| Compound | Symmetry | Case | Theory | Remark | Result | experimental value |
|---|---|---|---|---|---|---|
| CuAuF5 | C2/c | neutral Cu vacancy, 28-atom cell | DSH | - | calculated gap between the highest occupied and lowest unoccupied levels 2.619 eV; total magnetic moment per cell 1 μ_B; largest on-site spin moment 0.916 μ_B | - |
| orthorhombic TiTaHf2O8 | C222, #21 | - | PBEsol+DMFT | - | long-time d-shell moment in the paramagnet (maximum over sites) 0.935 μ_B; largest instantaneous d-electron local moment 1.326 μ_B | - |
| trigonal PdPtTe3Se | P3m1, #156 | nanosheet, 2 ML | HSE06+D3(BJ) | - | density of states N(E) averaged over approximately EF ± 0.2 eV 0.401 states/eV per atom | - |
| monoclinic CaSb2O4 | C2/m, #12 | - | SevenNet-l3i5 (machine-learned potential) | doubtful: it relaxed to a cell whose proportions differ from the given one's by over 8% | atomic volume 17.4 A^3/atom | - |
| tetragonal AlHf2Ge4 | P-4m2, #115 | Nb incorporated on the Hf sublattice (NbHf), on 1 of 8 sublattice sites | MACE-MPA-0 (machine-learned potential) | - | substitution energy 0.52 eV | - |
| orthorhombic AgPdO3 | Cmmm, #65 | N incorporated on the O sublattice (NO) (3-fold site), on 1 of 18 sublattice sites | DFT-LDA | doubtful: it includes the strain energy of another functional's geometry | substitution energy 2.21 eV | - |
| tetragonal BeMgSi2As4 | I-4, #82 | - | r²SCAN-L | - | E_form -0.28 eV atom⁻¹ | - |
| Ba4AuAg2 | C2/m | - | PET-OMAD-S (machine-learned potential) | - | atomic volume 39.0 A^3/atom | - |
| V2WGe6 | C222 | - | r²SCAN | - | E_form -0.03 eV atom⁻¹ | - |
| monoclinic AlAuSeS | Cm, #8 | - | MACE-MPA-0 (machine-learned potential) | - | bulk modulus K 71 GPa | - |
| Sc2GeTe | R3m | (11-20) surface, 4.0 Å film | MS-B86bl | - | conduction band minimum below the vacuum level 3.70 eV | - |
| trigonal Al2GaSc3N6 | P3m1, #156 | P incorporated on the N sublattice (PN) (site 6 of 6), on 1 of 18 sublattice sites | MACE-MPA-0 (machine-learned potential) | - | substitution energy 1.31 eV | - |
| (110) tetragonal ZnAg2Sc surface | P4mm, #99 | film 11.7 angstroms in thickness | GGA-PBEsol | - | calculated band-gap energy 0.00 eV | - |
| (110) orthorhombic Au2RhNb2 surface | Immm, #71 | film 9.3 angstroms in thickness | r²SCAN | - | density of states N(E) averaged over approximately EF ± 0.2 eV 0.808 states/eV per atom | - |
| tetragonal Nb2Ti2ZrN5 | I4mm, #107 | - | HSE | - | density of states N(E) averaged over approximately EF ± 0.4 eV 0.320 states/eV per atom | - |
| tetragonal Zn5Pd2 | P4/mbm, #127 | - | r²SCAN | - | E_form -0.33 eV atom⁻¹ | - |
| Mo2V2STe7 | P3m1 | Ta substituting for V (6-fold site), 1 in 6 | rVV10 | - | density of states N(E) averaged over approximately EF ± 0.4 eV 0.461 states/eV per atom; spin polarisation near the Fermi level 3.65 %; total magnetic moment per cell 5.837 μ_B; largest on-site spin moment 1.185 μ_B | - |
| MoTa4 | - | (100)-oriented slab, slab thickness ca. 11 Å, Miller indices {210} referred to the underlying cubic lattice | HISS | - | vacuum work function 4.10 eV | - |
| (100) tetragonal Sc3SiN surface | P4/mbm, #127 | film 6.0 angstroms in thickness | GGA-PBEsol | - | density of states N(E) averaged over approximately EF ± 0.2 eV 1.157 states/eV per atom | - |
| orthorhombic SnSr2S3Se | Ama2, #40 | neutral S monovacancy (VS) (3-fold site), 28-atom supercell | vdW-DF2 | - | calculated widest gap in the density of states around EF 1.868 eV; calculated gap between the highest occupied and lowest unoccupied levels 1.868 eV | - |
| cubic AlFeCrHf | F-43m, #216 | - | GGA-PBEsol | - | largest on-site spin moment 2.535 μ_B | - |
| tetragonal copper aluminum diselenide | P42/m, #84 | - | r²SCAN | - | calculated direct gap Eg,dir 3.154 eV | CuAlSe2 (I-42d): band gap 2.61 eV (diffuse reflectance) |
| NbPtSe2Te2 | - | sheet | WC | - | density of states N(E) averaged over approximately EF ± 0.4 eV 0.511 states/eV per atom | - |
| tetragonal Al4CuNi2Pt | P4mm, #99 | - | r²SCAN+rVV10 | - | E_form -0.64 eV atom⁻¹ | - |
| trigonal Ru2Ba3NaO9 | P-3m1, #164 | neutral C in an interstitial position (C_{i}), 30-atom supercell | rev-vdW-DF2 | - | density of states N(E) averaged over approximately EF ± 0.4 eV 0.501 states/eV per atom | - |
| tetragonal Al5Co3Ru2 | P4/mmm, #123 | neutral antisite Ru on the Co sublattice (RuCo) (14-fold site), 40-atom supercell | GGA-PBEsol | doubtful | density of states N(E) averaged over approximately EF ± 0.4 eV 0.556 states/eV per atom | - |
| Cu2Cd3HgGa2Se8 | C2 | - | r²SCAN | - | density 5.892 g/cm^3; mean nearest-neighbour distance 2.492 Å; cell parameter a 8.257 Å; lattice parameter b 11.87 Å; length of lattice vector c 8.258 Å; conventional unit cell angle β 90.00 deg | - |
| (110) tetragonal Sn3CdSe4 surface | P4/mmm, #123 | film 5.9 angstroms in thickness | HSE | - | calculated band-gap energy 1.05 eV | - |
| tetragonal Sn4Rh | P4/nbm, #125 | - | PET-OMat-S (machine-learned potential) | - | E_form -0.26 eV atom⁻¹ | - |
| Ta2NiGe | P21/m | (001) surface, 13.1 Å film | GGA-PBEsol | - | vacuum work function 4.00 eV | - |
| monoclinic Al6Co5Ru | C2/m, #12 | Ni incorporated on the Co sublattice (NiCo) (site 1 of 3), on 1 of 15 sublattice sites | r²SCAN+rVV10 | - | density of states N(E) averaged over approximately EF ± 0.4 eV 0.294 states/eV per atom | - |
| monoclinic MnPbBr4 | P2/m, #10 | nanosheet, 1L | HISS | - | largest on-site spin moment 4.716 μ_B | - |